Simulation summary

Calculations on hexagonal FeMnGe (+3% uniaxial strain along [1-100]) with PBEsol yield a density of states within about 0.2 eV of the Fermi energy of 0.764 states/eV per atom, a spin polarization near the Fermi level of 1.20 %, a largest atomic spin magnetic moment of 2.213 μB, a strain energy of 6.075 meV per atom and an axial stress under uniaxial loading (tensile positive) of 5.072 GPa.
Calculations on Ba2SrY3Ag3Sn3 (Imm2) (-2% biaxial strain in the (100) plane) with PBEsol yield a density of states within about 0.4 eV of the Fermi energy of 0.579 states/eV per atom, a strain energy of 5.449 meV per atom and an average in-plane stress (σ<sub>xx</sub> + σ<sub>yy</sub>)/2 (tensile > 0) of -1.641 GPa.
Calculations on RuKS<sub>3</sub> (R-3m) with rVV10 (remark: doubtful: the cells may differ in a second way, such as a distortion that only some of them made, so their differences needn't come from the stated change) yield a spectral reflectance at 589 nm of 33.20 %, a refractive index n (λ = 589 nm) of 2.538, a k at 589 nm of 1.637, a refractive index n (λ = 193 nm) of 1.752 and a k at 193 nm of 1.135.
With r2SCAN, we obtain for W2Mo2NbCrC6 (Cm) (-3.6% biaxial strain in the (001) plane, other dimensions held) an average nearest-neighbour interatomic distance of 2.109 Å, a minimum first-shell distance around W of 2.128 Å and a longest W–neighbour distance in the first coordination sphere of 2.138 Å.
Calculations on Zr4CrC2N3 (I4mm) with r2SCAN (remark: not the ground state) yield a theoretical energy band gap of 0.0 eV.
With HSE06, we obtain for Sc<sub>2</sub>BiLaO<sub>6</sub> (Pmn2<sub>1</sub>) a theoretical energy band gap of 4.3 eV.
With PBEsol, we obtain for GaB2As3 (P63mc) (+0.5% biaxial strain in the (0001) plane) a density of states within about 0.4 eV of the Fermi energy of 0.104 states/eV per atom, a strain energy of 0.582 meV per atom and an average in-plane stress (σ<sub>xx</sub> + σ<sub>yy</sub>)/2 (tensile > 0) of 1.196 GPa.
Calculations on RhRuZr<sub>6</sub> (I4/mmm) with r2SCAN yield a theoretical energy band gap of 0.0 eV.
With PBEsol, we obtain for SnIn<sub>3</sub>Pd<sub>12</sub> (P4/mmm) (on the lattice of Ag12In3Sn) a density of states within about 0.4 eV of the Fermi energy of 0.843 states/eV per atom.
With HSE06, we obtain for GaAgSe<sub>2</sub>O<sub>8</sub> (C2/m) a CBM effective mass of 0.42 m_0.
With MACE-MPA-0 (machine-learned potential), we obtain for WTa5Ag2 (P-4m2) a lowest optical phonon frequency at Γ (imaginary shown as negative) of 49.60 1/cm.
With DD-PBE0, we obtain for C<sub>10</sub>H<sub>18</sub>Br<sub>2</sub>N<sub>4</sub>S<sub>2</sub>Sn (P-1) (at 1 GPa) a theoretical energy band gap of 5.6 eV.
With PBEsol, we obtain for CuAgCs<sub>2</sub>Te<sub>2</sub> (P-6m2) a lowest optical phonon frequency at Γ (imaginary shown as negative) of 35.76 1/cm.
Calculations on SnZrCu<sub>4</sub>Te<sub>6</sub> (Cm) with PBEsol yield an atomic volume of 28 Å³/atom.
With PBEsol, we obtain for CoCr<sub>3</sub> (Pm-3n) (+0.8% uniaxial strain along [001]) a theoretical energy band gap of 0.0 eV.
Calculations on high-pressure uranium trioxide (+3.6% shear strain between [100] and [010]) with PBEsol yield a static dielectric constant ε<sub>0</sub> of 27.
With HSE06, we obtain for Pb6S2SeTe3 (C2/m) (+1.5% biaxial strain in the (001) plane, other dimensions held) an optical absorption threshold at 10 per micron of 1.803 eV, a spectral reflectance at 589 nm of 52.75 %, a refractive index n (λ = 589 nm) of 6.043, a k at 589 nm of 1.244, a refractive index n (λ = 193 nm) of 0.829 and a k at 193 nm of 1.387.
With LDA, we obtain for RhSc<sub>2</sub>Mg (P4/mmm) (on the lattice of MgSc2Co) a theoretical energy band gap of 0.0 eV.
Calculations on cubic potassium tantalate with r²SCAN-L yield an atomic volume of 13 Å³/atom. Experimentally, KTaO3 (Pm-3m) has a volume of 12.69 Å³/atom (298 K, diffraction).
Calculations on C<sub>20</sub>H<sub>16</sub>Br<sub>2</sub> (P-1) (at 6 GPa) with rVV10 (remark: doubtful: the cell isn't fully relaxed) yield an atomic volume of 8 Å³/atom. In the lab, C20H16Br2 (P-1) at ambient pressure shows a volume of 10.60 Å³/atom (133 K, diffraction).
With PBEsol, we obtain for BaSe<sub>6</sub> (C2/c) a mean distance between the Se site and its first-shell neighbors of 2.434 Å.
With PET-OMat-S (machine-learned potential), we obtain for Ag<sub>2</sub>Mn<sub>3</sub>Rh (Amm2) (remark: not the ground state) a K<sub>0</sub> of 94 GPa.
With PET-OMAD-S (machine-learned potential), we obtain for InAg<sub>2</sub>BS<sub>4</sub> (I-4) a K<sub>0</sub> of 76 GPa.
With GW (G₀W₀@r²SCAN), we obtain for ordered MgTe<sub>0.2</sub>Se<sub>0.8</sub> (Immm) (+2% biaxial strain in the (100) plane, other dimensions held) a theoretical E<sub>g</sub> (direct) of 1.937 eV.
With r2SCAN, we obtain for Ga2Al2As3Sb (R3m) a ρ of 4.590 g cm⁻³, an average nearest-neighbour interatomic distance of 2.478 Å, a unit-cell edge length a of 4.102 Å, a c-axis length of 40.21 Å and a ⟨d<sub>NN</sub>⟩ (As site, 4-fold coordination) of 2.486 Å.
Calculations on Cu2SnSiP4 (Ama2) with N12 yield a theoretical energy band gap of 0.0 eV.
With r2SCAN, we obtain for SnCoIrSc (F-43m) a K<sub>0</sub> of 161 GPa.
Calculations on Y<sub>2</sub>Ti<sub>6</sub>N (P-3m1) (at 1.5 GPa) with HSE06 yield a theoretical energy band gap of 0.0 eV.
Calculations on GaNb<sub>6</sub>Ge (Pm-3) with r2SCAN yield an atomic volume of 17 Å³/atom.
Calculations on CaAuSb (P63mc) (+2.4% biaxial strain in the (10-10) plane) with PBEsol yield a strain energy of 7.448 meV per atom and an average in-plane stress (σ<sub>xx</sub> + σ<sub>yy</sub>)/2 (tensile > 0) of 2.042 GPa.
With r2SCAN, we obtain for SnAu<sub>2</sub>U (R-3m) a density of states within about 0.4 eV of the Fermi energy of 0.646 states/eV per atom and a largest atomic spin magnetic moment of 2.412 μB.
Calculations on Al<sub>6</sub>Ga<sub>2</sub>N<sub>6</sub>AsP (Cm) (+2% uniaxial strain along [100]) with r2SCAN yield an atomic volume of 13 Å³/atom.